Formula  Symmetry  Theory  Atomic volume [Å^3/atom]  measured
C7H8N2O8  P-1, #2  r²SCAN+rVV10  9  -
MgMnSn4  I4/mcm, #140  r2SCAN  23  -
ScCu8Zn4  I4/mmm, #139  r2SCAN  13  -
Tl10Hg3Cl16  I4/m, #87  r²SCAN+rVV10  28  volume 29.49 Å³/atom (diffraction)
KPaVO5  C2/c  r2SCAN  16  -
Ba4As2S  I-42d  r²SCAN+rVV10  34  -
La2GaGe3  Fmmm, #69  r2SCAN  24  -
FrHI4  P-1, #2  r²SCAN+rVV10  41  -
NdPmBr3  C2/m, #12  r²SCAN+rVV10  32  -
MgGa2Br2Cl6  P-3, #147  r²SCAN+rVV10  32  -
Pt(NH3)2(OH)Cl·H2O  P21/c, #14  r²SCAN+rVV10  10  -
IrPtSn2  P-3m1, #164  r2SCAN  20  -